Within PBE, Pr4Fe3Sb8 (No. 121) is found to have a formation enthalpy of -0.6 eV per atom.
Within PBEsol, ordered InP0.5As0.5 (No. 115) (under biaxial strain of +1% in the (001) plane) is found to have an average volume per atom of 27 Å³/atom.
Within LDA, BaAl2HfO6 (No. 155) is found to have a min. optical phonon freq. at Γ (imag. as negative) of -246.2 cm-1.
Within HSE06+D3(BJ), GeSi6C7 (R3m) (-0.5% uniaxial strain along [11-20]) is found to have a calculated band gap E_g of 2.5 eV.
CoAg (No. 156) was studied in PBEsol, where its average volume per atom equals 14 Å³/atom.
Within SCAN, SnCdZn2O4 (No. 6) is found to have a calculated band gap E_g of 1.4 eV.
Sr3Zr2NbO9 (No. 164) was studied in PET-OMat-S (machine-learned potential), where its average volume per atom equals 14 Å³/atom.
A two-dimensional structure of BiInSe2Te (ε_biax = -1% in plane) was studied in PBE, where its calculated min. direct gap equals 1.267 eV.
Experimentally, GeBi2Te4 (R-3m) has a highest zone-centre phonon of 152 cm⁻¹ (single crystal, 300 K, Raman scattering). GeBi2Te4 (No. 119) was studied in SevenNet-l3i5 (machine-learned potential) (remark: without LO-TO splitting), where its highest phonon wavenumber at q = 0 (without LO–TO splitting) equals 107 cm-1.
MnTiO2Br2 (Pmm2) was studied in vdW-DF-cx, where its largest local spin magnetic moment μ_spin equals 4.255 μ_B.
NbP (No. 187) (lattice parameters set to MoP values) was studied in PBEsol, where its C13 equals 257.9 GPa, its C33 equals 553.2 GPa, its C44 equals 267.6 GPa, its Poisson's ratio (Hill) equals 0.301, its speed of sound (longitudinal, polycrystalline) equals 8.036 km s⁻¹ and its aggregate shear-wave velocity V_S equals 4.284 km s⁻¹.
Within PBE, YSc3GaN5 (R3m) is found to have an average volume per atom of 12 Å³/atom.
Co5Pd3 (No. 187) was studied in MEAM (force field), where its C44 equals 60.21 GPa, its Poisson's ratio (Hill) equals 0.339, its speed of sound (longitudinal, polycrystalline) equals 5.515 km s⁻¹, its aggregate shear-wave velocity V_S equals 2.720 km s⁻¹ and its Debye characteristic temperature from elastic data equals 390.7 K.
In5AlN6 (No. 146) was studied in r²SCAN, where its conduction-band effective mass equals 0.08 m0.
YReOs2Si2 (No. 65) (under 3 GPa pressure) was studied in PBE, where its lattice parameter a equals 5.543 Å, its cell parameter along the b axis equals 9.209 Å, its c lattice constant equals 3.830 Å, its mass density equals 12.09 g/cm^3, its mean distance to the closest neighbouring atom equals 2.563 Å and its smallest first-neighbour distance of osmium equals 2.468 Å.
When SiO2 (P41212) is measured, the volume is 14.36 Å³/atom (301 K, diffraction). alpha-cristobalite SiO2 (P41212) was studied in non-SCC DFTB (tight binding), where its average volume per atom equals 14 Å³/atom.
Within PET-OMat-S (machine-learned potential), ordered Sc0.4In0.4Al0.2N (No. 160) (under biaxial strain of -1.2% in the (0001) plane) is found to have an E(ε) − E(0) of 4.625 meV atom⁻¹ and an average of the two in-plane principal stresses (tension taken as positive) of -5.520 GPa.
Within PBE+U, RbMnHg3F9 (No. 188) is found to have a formation enthalpy of -2.1 eV per atom.
ordered HfS0.75Se0.25Te (No. 156) was studied in r²SCAN, where its D(E) averaged from about 0.4 eV below to about 0.4 eV above E_F equals 0.150 states/eV per atom.
Ca2CdSnS4 (No. 123) was studied in LDA, where its D(E) averaged from about 0.2 eV below to about 0.2 eV above E_F equals 0.086 states/eV per atom.
Within PW91, ordered Hf0.25Ti0.75O2 (No. 8) (under biaxial strain of -0.5% in the (100) plane) is found to have an average volume per atom of 13 Å³/atom.
Within PBEsol, ScNb3 (No. 10) is found to have a D(E) averaged from about 0.2 eV below to about 0.2 eV above E_F of 1.327 states/eV per atom.
Measurements on GaP0.5As0.5 (alloy, F-43m) find a smallest direct gap of 2.04 eV (polycrystal, 1e+17 carriers per cm³, 300 K, electroreflectance). Within SCAN, ordered GaP0.5As0.5 (No. 31) is found to have a calculated min. direct gap of 1.143 eV.
Within PBEsol, HfNbN2 (No. 12) (C2/m-ordered) is found to have an average volume per atom of 11 Å³/atom.